Simulation summary

Calculations on Rb2GdScO4 [P-31m] with DFT-HSE06 yield a theoretical lowest direct bandgap of 5.03 eV and a theoretical fundamental gap including spin–orbit effects of 5.00 eV.

With PBE0, we obtain for LiAlC [F-43m] a theoretical lowest direct bandgap of 5.13 eV, a density ρ of 2.63 g cm⁻³ and an energy relative to the most stable decomposition products of 26 meV/atom.

With DFT-HSE06, we obtain for CaZr2O5 [Cmcm] a theoretical lowest direct bandgap of 6.02 eV, a density ρ of 4.28 g cm⁻³ and an energy relative to the most stable decomposition products of 18 meV/atom.

In experiments on ZnO (wurtzite, P63mc), the band gap is 3.4 eV (300 K). In experiments on ZnO (zincite, P63mc), the density is 5.68 g/cm³ (from specific gravity). Calculations on ZnO [Immm] with DFT-HSE06 yield a theoretical lowest direct bandgap of 2.40 eV, a density ρ of 4.86 g cm⁻³ and an energy relative to the most stable decomposition products of 84 meV/atom.

With DFT-HSE06, we obtain for TaAg3Po4 [P-43m] a theoretical lowest direct bandgap of 2.02 eV and a theoretical fundamental gap including spin–orbit effects of 1.21 eV.

With DFT-HSE06, we obtain for CrZr6Cl12 [R-3] a theoretical lowest direct bandgap of 1.88 eV.

With DFT-HSE06, we obtain for RbNbMo2Se6 [P-62m] a theoretical lowest direct bandgap of 1.41 eV.

Calculations on Zn12ScZrTi4O7N11 [Pc] with DFT-HSE06 yield a theoretical lowest direct bandgap of 3.18 eV, a density ρ of 5.15 g cm⁻³ and an energy relative to the most stable decomposition products of 68 meV/atom.

Calculations on Cs7CaTe5F23 [P-1] with r2SCANh yield a theoretical lowest direct bandgap of 2.61 eV, a density ρ of 4.03 g cm⁻³ and an energy relative to the most stable decomposition products of 127 meV/atom.

With DFT-HSE06, we obtain for NbO(AsO4) [P4/n] a theoretical lowest direct bandgap of 5.07 eV.

With DFT-HSE06, we obtain for Pr3Ag3Sb4 [I-43d] (remark: 4f levels left out) a theoretical lowest direct bandgap of 0.92 eV and a theoretical fundamental gap including spin–orbit effects of 0.63 eV.

With DFT-HSE06, we obtain for HfB2O5 [P21/c] a theoretical lowest direct bandgap of 6.42 eV.

Calculations on Si5O4N4 [Pmc21] with DFT-r2SCAN yield a theoretical lowest direct bandgap of 5.58 eV.

With DFT-HSE06, we obtain for NaDyO2 [Fd-3m] (remark: 4f levels left out) a theoretical lowest direct bandgap of 5.68 eV.

Calculations on VS3 [P21/m] with DFT-HSE06 yield a theoretical lowest direct bandgap of 1.84 eV.

With DFT-HSE06, we obtain for CaLa5Si12ON21 [P1] a theoretical lowest direct bandgap of 4.47 eV and an energy relative to the most stable decomposition products of 17 meV/atom.

Calculations on Sr2ZnHfO5 [Ima2] with DFT-HSE06 yield a theoretical lowest direct bandgap of 4.60 eV.

With DFT-HSE06, we obtain for Y2Al2C3 [R-3m] a theoretical lowest direct bandgap of 0.63 eV and a theoretical fundamental gap including spin–orbit effects of 0.24 eV.

Calculations on ordered MgTe0.2Se0.8 [R3m] with HSE06+D3 yield a theoretical lowest direct bandgap of 2.30 eV, a theoretical fundamental gap including spin–orbit effects of 1.63 eV, a density ρ of 4.59 g cm⁻³ and an energy relative to the most stable decomposition products of 29 meV/atom.

Calculations on HgCdTa2O7 [Imma] with DFT-HSE06 yield a theoretical lowest direct bandgap of 3.48 eV, a density ρ of 9.21 g cm⁻³ and an energy relative to the most stable decomposition products of -5 meV/atom.

Measurements on BN (hexagonal (layered), P63/mmc) find a smallest direct gap of 6.42 eV (film, 300 K, photocurrent excitation spectroscopy). Calculations on BN [P-6m2] with DFT-HSE06 yield a theoretical lowest direct bandgap of 5.00 eV.

With DFT-HSE06, we obtain for SnSbTeSeI [P321] a theoretical lowest direct bandgap of 0.89 eV.

With DFT-HSE06, we obtain for AgAl2Br8 [C2/m] a theoretical lowest direct bandgap of 1.18 eV and a theoretical fundamental gap including spin–orbit effects of 1.17 eV.

With DFT-HSE06, we obtain for LiTlI4 [I-4] a theoretical lowest direct bandgap of 2.14 eV.

With r2SCAN+U, we obtain for BaFeO2 [P4/mmm] a theoretical lowest direct bandgap of 1.35 eV.

With DFT-HSE06, we obtain for SiTe2 [P21/c] a theoretical lowest direct bandgap of 1.53 eV.

Calculations on Tl3VO4 [Imm2] with DFT-HSE06 yield a theoretical lowest direct bandgap of 3.58 eV and a theoretical fundamental gap including spin–orbit effects of 3.23 eV.

Calculations on BeAl2SiAs4 [I-4] with DFT-r2SCAN yield a theoretical lowest direct bandgap of 1.50 eV.

When Ca3V2O8 (R3c) is measured, the optical gap is 3.5 eV (fundamental absorption boundary, optical absorption). Calculations on Ca3V2O8 [Fddd] with DFT-HSE06 yield a theoretical lowest direct bandgap of 4.88 eV.

With DFT-HSE06, we obtain for ordered CaTe0.5S0.5 [R-3m] a theoretical lowest direct bandgap of 3.12 eV and a theoretical fundamental gap including spin–orbit effects of 1.86 eV.

With DFT-HSE06, we obtain for BaMg3Ga2Ge2O10Cl2 [P-1] a theoretical lowest direct bandgap of 5.64 eV, a density ρ of 4.31 g cm⁻³ and an energy relative to the most stable decomposition products of 29 meV/atom.

Calculations on SrHo2Te4 [Pnma] with DFT-HSE06 (remark: 4f levels left out) yield a theoretical lowest direct bandgap of 1.39 eV and a theoretical fundamental gap including spin–orbit effects of 1.18 eV.